First-principles data

BaInAlSi [Pmc2_1, orthorhombic] by r2SCAN -> cell volume per atom 27 Å3/atom
IrMo3Te5 [P-1, triclinic], without spin polarization by r²SCAN+rVV10 -> cell volume per atom 27 Å3/atom
PdAl2O4 [C2/m, monoclinic] by r2SCAN -> cell volume per atom 10 Å3/atom
Cu5AlO3S [P1, triclinic] by r²SCAN+rVV10 -> cell volume per atom 11 Å3/atom
InRuO4 [Pbcn, orthorhombic] by r2SCAN -> cell volume per atom 12 Å3/atom
Co2IrSn [P3m1, trigonal] by r2SCAN -> cell volume per atom 15 Å3/atom
LaIrS3 [Pnma, orthorhombic] by r²SCAN+rVV10 -> cell volume per atom 19 Å3/atom
LaMg2AsS5 [P6_3/mmc, hexagonal] by r²SCAN+rVV10 -> cell volume per atom 24 Å3/atom
Nb2MoO6 [P6_3/mcm, hexagonal] by r2SCAN -> cell volume per atom 11 Å3/atom
Cu5Si2S [R-3m, rhombohedral] by r2SCAN -> cell volume per atom 14 Å3/atom
AgNiFeSnO5 [Pca2_1, orthorhombic] by r²SCAN+U -> cell volume per atom 12 Å3/atom
beta1-NiZn [P4/mmm, tetragonal] by r²SCAN+rVV10 -> cell volume per atom 11 Å3/atom; vs measured: volume 12.19 Å³/atom (diffraction)
TiTl2 [C2/m, monoclinic] by optB86b-vdW -> cell volume per atom 23 Å3/atom
Rb2ZnSb2Te5 [C2/m] by HSEsol -> cell volume per atom 36 Å3/atom
VMoCoAgZnSi [P1, triclinic] by r2SCAN -> cell volume per atom 13 Å3/atom
Ni2Rh2O5 [Pnma, orthorhombic] by r²SCAN+U -> cell volume per atom 10 Å3/atom
NiCr2ZrO6 [Ibca, orthorhombic] by r²SCAN+U -> cell volume per atom 11 Å3/atom
NiPtCu [I4mm, tetragonal] by r2SCAN -> cell volume per atom 13 Å3/atom
BaYGe2 [C2/m, monoclinic] by r2SCAN -> cell volume per atom 28 Å3/atom
Fe2CoSb3 [P63/mmc] by r2SCAN -> cell volume per atom 18 Å3/atom
BaSbS2F [Pnma, orthorhombic] by HSE06+D3 -> cell volume per atom 23 Å3/atom
VSi4C5 [I-4, tetragonal] by PBEsol -> cell volume per atom 11 Å3/atom
NiMnF4 [I4_1md, tetragonal] by r²SCAN+U -> cell volume per atom 12 Å3/atom
InSn2I5 [I4/mcm, tetragonal] by HSEsol -> cell volume per atom 35 Å3/atom
Ca3Y2Sb4 [C222_1, orthorhombic] by r2SCAN -> cell volume per atom 30 Å3/atom
CuZnCoFeS4 [P222_1, orthorhombic] by r²SCAN+rVV10 -> cell volume per atom 18 Å3/atom
AgPbSn2Bi2 [P4bm], no spin by r²SCAN+rVV10 -> cell volume per atom 28 Å3/atom
Zn2InCrS5 [Pc, monoclinic] by r²SCAN+rVV10 -> cell volume per atom 21 Å3/atom
Cs2Cm2O5 [Pbam, orthorhombic] by r2SCAN -> cell volume per atom 20 Å3/atom
Hf2Te5 [P-3m1] by r2SCAN -> cell volume per atom 33 Å3/atom
MnAu2Sn3 [P3m1, trigonal] by r2SCAN -> cell volume per atom 24 Å3/atom
BaV2O2F8 [P-1, triclinic] by HSE06 -> cell volume per atom 21 Å3/atom